r²SCAN gives La7Mn5O24Os4 (P1, no. 1) a volume per atom of 12.6 A^3/atom.

r2SCAN+rVV10 gives Nb5Pb2Te2 (I4/mmm, no. 139) a density ρ of 9.13 g/cm3, an E_coh of 5.16 eV/atom and a D(E_F) of 0.586 per eV per atom.

r2SCAN+rVV10 predicts that the (111) surface of Ti2MoHg (Fm-3m) has a WF of 4.01 eV.

HSEsol predicts that Al7GaLa7O24Pb (P1, no. 1) has a formation energy of -3.27 eV/atom.

r²SCAN predicts that BeF4Mg (I4_1/a, no. 88) has a volume per atom of 9.0 A^3/atom.

r²SCAN predicts that Au2Hf3Os2(001) (I4/mmm, no. 139) (slab: large) has a r2SCAN-calculated hydrogen adsorption energy ΔE_H of -0.07 eV.

r2SCAN+rVV10 gives AsTeY (Pnma, no. 62) a density ρ of 6.42 g/cm3, an energy above the convex hull of competing phases of -47 meV per atom and an E_coh of 4.69 eV/atom.

r2SCAN+rVV10 predicts that Be3HgI6 (R-3, no. 148) has a total magnetic moment per atom of 0.00 μ_B/atom.

r²SCAN predicts that C2K2Pt (P-3m1, no. 164) has a calculated energy band gap of 1.08 eV.

HSE06 predicts that magnesium tin nitride (I4_1/amd, no. 141) has a calculated E_g^dir of 3.15 eV and a calculated fundamental gap including spin–orbit effects of 2.89 eV. Experiment gives MgSnN2 (alloy, Fm-3m) a band gap of 2.3 eV.

r²SCAN predicts that Ta4SnB4 (Immm) has a weighted surface energy γ̄ (Wulff shape) of 1.00 J/m2, a proportion of the equilibrium particle surface occupied by the dominant facet type of 73 %, an equilibrium crystal shape (ECS) flatness of 4.97, an elongation of the equilibrium morphology of 1.15, an equilibrium morphology sphericity of 0.60 and an E_form (5 nm NP) of -0.526 eV/atom.

PBEsol gives AgAl2O4 (P2_1/m, no. 11) a shear modulus G of 48 GPa and a Young's modulus of 126 GPa.

HSE06+TS (on r2SCAN+rVV10's structures) predicts that AlGaSe3 (P31c, no. 159) (scheme: MBD-FI, parts: layers) has an E_exf (HSE06+TS) of 23.6 meV/Å².

band alignment in G0W0 (on r2SCAN's bands) gives CsP3Sn(0001) (R-3m, no. 166) an IP (G0W0) of 2.77 eV and a one-shot GW electron affinity at the most stable facet of 0.56 eV.

revTPSS predicts that B2 PdCu (Pm-3m) has a formation energy of -0.11 eV/atom. In the lab, it shows a formation enthalpy of -0.131 eV/atom.

r²SCAN predicts that Ni5PtZn2(112) (P-4m2, no. 115) has a surface energy of 1.74 J/m2.

r2SCAN+rVV10 gives O3PtSr2 (Imm2, no. 44) a volume per atom of 15.2 A^3/atom.

a search for hops corrected in HSE06 (with a learned potential, which alone relaxed some or all structures) gives orthorhombic calcium manganite (ion: H, by: interstitial, directions: 3) an energy barrier for interstitial hydrogen migration in three dimensions with the HSE06 hybrid functional of 0.44 eV.

r²SCAN predicts that Cu4Lu5N20Zr10 (C2/m, no. 12) (remark: the magnetic order is undecided) has a total magnetic moment per atom of 0.02 μ_B/atom.

r²SCAN gives the (100) surface of SrRh2O4 (Pnma) a surface energy of 1.33 J/m2.

r²SCAN predicts that Ge2La6S14Sn (P3, no. 143) has a formation energy of -1.81 eV/atom.

r2SCAN+rVV10 gives BiPt2Sn (P-6m2, no. 187) a total magnetic moment per atom of 0.00 μ_B/atom.

r²SCAN predicts that mercury titanate (P2_1/c, no. 14) has a bulk modulus of 72 GPa.

band alignment (HSE06, as a correction to r2SCAN+rVV10) gives CdMg4Te5(010) (Cm, no. 8) (against: water) a CBM energy above the H⁺/H₂ level at pH 7 (HSE06) of 0.89 eV, a depth of the valence band edge below the water oxidation level at pH 7 with the HSE06 hybrid functional of 0.94 eV and a HSE06 limiting driving force for water splitting at pH 7 on the most stable surface of 0.89 eV.

r²SCAN predicts that V(O)[0] in Hf2O12PbSc4 (P1, no. 1) (O-rich chemical potentials) has an energy of formation of 2.02 eV.

r²SCAN predicts that MoTe2O7 (P21/c) has a volume per atom of 15.0 A^3/atom. In the lab, it shows a volume of 14.65 Å³/atom (diffraction).

PBEsol gives LuPbRh2(211) (Fm-3m, no. 225) a WF of 3.79 eV.

r²SCAN gives CoGa2Sc5 (Pbam, no. 55) a density ρ of 4.51 g/cm3, an energy above the convex hull of competing phases of 58 meV per atom, an E_coh of 4.27 eV/atom and a D(E_F) of 0.44 per eV per atom.

r²SCAN predicts that cobalt diantimonide (P2_12_12, no. 18) has a shear modulus G of 72 GPa and a Young's modulus of 177 GPa.

HSE06+D3 predicts that Bi2S8Sr5 (C2/m, no. 12) has a formation energy of -1.76 eV/atom.

r²SCAN predicts that NaS2Tb (Fd-3m, no. 227) has a bulk modulus of 52 GPa.

r²SCAN predicts that LiMgAl3P4 (Pmn21) has a density ρ of 2.23 g/cm3, an energy above the convex hull of competing phases of 64 meV per atom and an E_coh of 3.80 eV/atom.